Computed values

compound, space group, system, theory, result, expt.
CO₂ phase I, -, -, rev-vdW-DF2, bulk modulus 10 GPa, bulk modulus = 8 GPa (from measured speeds of sound)
tetragonal V₈Pt, I4/mmm, -, rMS-RPBEl, heat of formation -0.24 eV atom⁻¹, -
Hf2InTe4, P2/m, +2% uniaxial strain along [010], DFT-PBEsol, mean atomic volume 32.1 Å^3/atom, -
orthorhombic C₁₀H₆As₄S₄, Fmmm, -, SCAN+rVV10, heat of formation 0.24 eV atom⁻¹, -